Calculated properties

## rhombohedral Bi2Te3 (space group R-3m), +1.6% uniaxial strain along [0001]
rVV10 results
electron effective mass: 0.09 m0
experimental value: unstrained Bi2Te3 (tetradymite, R-3m): electron mass 0.58 m_e (density-of-states)

## tetragonal rutile vanadium(IV) oxide, +1.5% strain along the [110] axis, no transverse cell relaxation
MACE-MPA-0 (machine-learned potential) results
strain energy per atom: 2.556 meV per atom
uniaxial stress (tension positive): 5.194 GPa

## AuPtCa2 (space group Amm2, orthorhombic), -1.2% uniaxial strain parallel to [100]
CHGNet 0.3.0 (machine-learned potential) results
average volume per atom: 24.6 A^3/atom

## ZnAuAgSiSe4 (space group I-4, tetragonal)
hybrid DFT (HSE06) results
average volume per atom: 24.2 A^3/atom

## Ba3As2Sb (space group P-62m, hexagonal), (10-10) plane strained biaxially by -3.6%, remaining dimensions unchanged
PET-OMat-S (machine-learned potential) results
strain energy per atom: 21.86 meV per atom
⟨σ∥⟩ (tension positive): -2.692 GPa

## LuBaP2O8 (space group P-3m1, trigonal), at p = 8 GPa
DFT (r2SCAN) results
volume strain εV: -9.006 %

## ZnSnMg2O4 (space group P2/m, monoclinic), at p = 4 GPa
MACE-MPA-0 (machine-learned potential) results
average volume per atom: 11.3 A^3/atom

## Ga2CoMgSr (space group P4/mmm, tetragonal), collinear AFM, moments changing sign from one (110) plane to the next
DFT-PBEsol results
maximum atom-resolved spin moment: 0.000 μ_B
relative energy (reference: run with ferromagnetic initial moments): 4.01 meV per Co atom

## VK2Cl3F (space group Immm, orthorhombic), FM spin arrangement
DFT (r2SCAN) results
net spin moment: 0.43 Bohr magnetons per atom

## scheelite-type BaMoO4 (space group I41/a), -1.5% biaxial strain in the (001) plane
PET-OMat-S (machine-learned potential) results
strain energy per atom: 2.385 meV per atom
⟨σ∥⟩ (tension positive): -1.483 GPa

## GaNaGeO4 (space group I-4, tetragonal)
hybrid DFT (HSE06) results
remark: doubtful: it includes the strain energy of another functional's geometry
ΔEf: -1.92 eV atom⁻¹

## TiKCs2F6 (space group Fm-3m, cubic), -2.25% biaxial strain parallel to (111)
PET-OMat-S (machine-learned potential) results
average volume per atom: 19.3 A^3/atom
experimental value: unstrained TiKCs2F6 (Fm-3m): volume 18.93 Å³/atom (diffraction)